Simulation summary

Hf3ZrN4 [P2/m] | PBEsol | average volume per atom 11 Å3/atom
PtTaSi<sub>2</sub> [Pmn2<sub>1</sub>, no. 31] | r2SCAN | average volume per atom 15 Å3/atom
SiC (silicon carbide) [Pmma, no. 51], at 2 GPa | PBE | average volume per atom 11 Å3/atom; vs experimental value: SiC (51-layer polytype, R3m) at ambient pressure: volume = 10.34 Å³/atom (diffraction)
InB<sub>2</sub>N<sub>2</sub>P [P3m1, no. 156] | r2SCAN | average volume per atom 11 Å3/atom
In2Ga3N5 [C2], -3% uniaxial strain along [010] | PET-MAD-S 1.6+D3(BJ) (machine-learned potential) | average volume per atom 13 Å3/atom
Pt8Ge3Si5 [Pm], -0.5% biaxial strain in the (001) plane | PET-MAD-S 1.6 (machine-learned potential) | average volume per atom 16 Å3/atom
ZrHf<sub>2</sub>SiSe<sub>8</sub> [Amm2, no. 38], at 1 GPa | PBE+D3(BJ) | average volume per atom 24 Å3/atom
MoW<sub>3</sub>S<sub>2</sub>Se<sub>6</sub> [P3m1, no. 156], +1.6% (0001) biaxial strain | CHGNet 0.3.0+D3(BJ) (machine-learned potential) | average volume per atom 20 Å3/atom
Zr<sub>2</sub>HfSiO<sub>8</sub> [P-4m2, no. 115] | PET-OMat-S (machine-learned potential) | average volume per atom 11 Å3/atom
MoW<sub>3</sub>O<sub>12</sub> [Pmm2, no. 25], -2.4% (001) biaxial strain | WC | average volume per atom 14 Å3/atom
B<sub>3</sub>N<sub>2</sub>As [C2/m, no. 12] | GFN1-xTB (tight binding) | average volume per atom 10 Å3/atom
rhombohedral lanthanum oxyfluoride [R-3m, no. 166] | SevenNet-0 (machine-learned potential) | average volume per atom 16 Å3/atom; vs experimental value: volume = 15.96 Å³/atom (diffraction)
Sn<sub>2</sub>CuAg<sub>5</sub> [Pmm2, no. 25], -1.2% strain applied along the [100] axis | PBE | average volume per atom 19 Å3/atom
CdO (cadmium(II) oxide) [F-43m, no. 216], +1% (110) biaxial strain | LDA | average volume per atom 16 Å3/atom; vs experimental value: unstrained CdO (Fm-3m): volume = 12.94 Å³/atom (diffraction)
Pb<sub>6</sub>S<sub>3</sub>Se<sub>2</sub>Te [P4/mmm, no. 123], at 2 GPa | PBE | average volume per atom 29 Å3/atom
rock-salt vanadium monocarbide | PBE | average volume per atom 9 Å3/atom; vs experimental value: volume = 9.14 Å³/atom (diffraction)
Al<sub>5</sub>V [R-3c, no. 167] | PBE | average volume per atom 15 Å3/atom
TiZrSr<sub>2</sub>O<sub>6</sub> [P4/mmm, no. 123], P4/mmm ordering, 33% unlike pairs | PET-OMat-S (machine-learned potential) | average volume per atom 13 Å3/atom
Si<sub>6</sub>GeSn<sub>5</sub> [P3m1, no. 156], -2% (0001) biaxial strain | PBE | average volume per atom 26 Å3/atom
WAs [I4<sub>1</sub>md, no. 109] | r2SCAN | average volume per atom 16 Å3/atom
Cs2TaNbO6 [Pmm2], -2.4% biaxial strain in the (001) plane | r2SCAN | average volume per atom 18 Å3/atom
Zn<sub>5</sub>NiMn<sub>4</sub> [Cmmm, no. 65], +2% (001) biaxial strain | PBEsol | average volume per atom 12 Å3/atom
Ti2CuAl3 [Cm] | PBE | average volume per atom 15 Å3/atom
MoWS<sub>3</sub>Se [Pm, no. 6] | PBE+D3(BJ) | average volume per atom 18 Å3/atom
HfSi (hafnium monosilicide) [Cmmm, no. 65] | PBEsol | average volume per atom 17 Å3/atom; vs experimental value: HfSi (Pnma): volume = 16.97 Å³/atom (diffraction)
Ga<sub>2</sub>InAs<sub>2</sub>Sb [P3m1, no. 156] | PBEsol | average volume per atom 27 Å3/atom
Ga<sub>3</sub>InP<sub>3</sub>As [Cm, no. 8] | PET-OMat-S (machine-learned potential) | average volume per atom 23 Å3/atom
CsCl-type AuMg, at 10 GPa | AM05 | average volume per atom 16 Å3/atom; vs experimental value: AuMg (Pm-3m) at ambient pressure: volume = 17.31 Å³/atom (diffraction)
HfNiGe [F-43m], -2% biaxial strain in the (001) plane | MACE-MPA-0+D3(BJ) (machine-learned potential) | average volume per atom 16 Å3/atom
WZ indium(III) phosphide | PBE+D3(BJ) | average volume per atom 26 Å3/atom; vs experimental value: InP (F-43m): volume = 25.03 Å³/atom (diffraction)
In<sub>4</sub>PAs<sub>2</sub>Sb [P3m1, no. 156], P3m1 ordering, 20% unlike pairs | PET-MAD-S 1.6+D3(BJ) (machine-learned potential) | average volume per atom 29 Å3/atom
NiPtCoMn [Pmmm, no. 47] | MACE-MPA-0 (machine-learned potential) | average volume per atom 13 Å3/atom